Simulation summary

Within r2SCAN+SOC, the lanthanum palladium zinc silicide LaPdZn2Si in Imm2 is found to have a cell volume per atom of 19 Å3/atom.
Within vdW-DF2, GaTaO4 (gallium orthotantalate) in Cmmm (+3% [010] uniaxial strain) is found to have a cell volume per atom of 12 Å3/atom.
the lithium strontium titanium oxide Li2SrTiO4 in I-42m was studied in PBEsol+D3(BJ), where its cell volume per atom equals 11 Å3/atom.
Within PET-OMAD-S (machine-learned potential), Li7Zn intermetallic in Fm-3m is found to have a cell volume per atom of 18 Å3/atom.
Within DFT-PBEsol, MgTaPt2 intermetallic in P4/mmm is found to have a cell volume per atom of 16 Å3/atom.
Within DFT-PBEsol, Au2Ag3 intermetallic in R-3m is found to have a cell volume per atom of 17 Å3/atom.
Within SevenNet-0+D3(BJ) (machine-learned potential), YCuOS in P4/nmm (at 5 GPa) is found to have a cell volume per atom of 14 Å3/atom.
Experiment gives CoB (Pnma) a volume of 7.86 Å³/atom (diffraction). Within HISS, CoB in P63/mmc is found to have a cell volume per atom of 8 Å3/atom.
CuPS3 in P4_2/mnm was studied in DFT-PBEsol, where its cell volume per atom equals 20 Å3/atom.
Ti2SSeTe2 in Pm was studied in optB88-vdW, where its cell volume per atom equals 25 Å3/atom.
ordered Zr0.5Ti0.5Se3 in Pm was studied in r2SCAN+D3(BJ), where its cell volume per atom equals 23 Å3/atom.
Within r2SCAN+rVV10, TiCoAl intermetallic in I4mm (-1% [001] uniaxial strain) is found to have a cell volume per atom of 13 Å3/atom.
Within DFT-PBEsol, MnIr5 in P2/m (remark: doubtful: it relaxed to a cell whose proportions differ from the given one's by over 8%) is found to have a cell volume per atom of 14 Å3/atom.
Within DFT (LDA), AuMnS2 in R-3m is found to have a cell volume per atom of 16 Å3/atom.
MgRu2Al3 in P4/mmm was studied in DFT (LDA), where its cell volume per atom equals 14 Å3/atom.
Within MACE-MPA-0 (machine-learned potential), the scandium tantalum phosphide ScTaP2 in R-3m is found to have a cell volume per atom of 17 Å3/atom.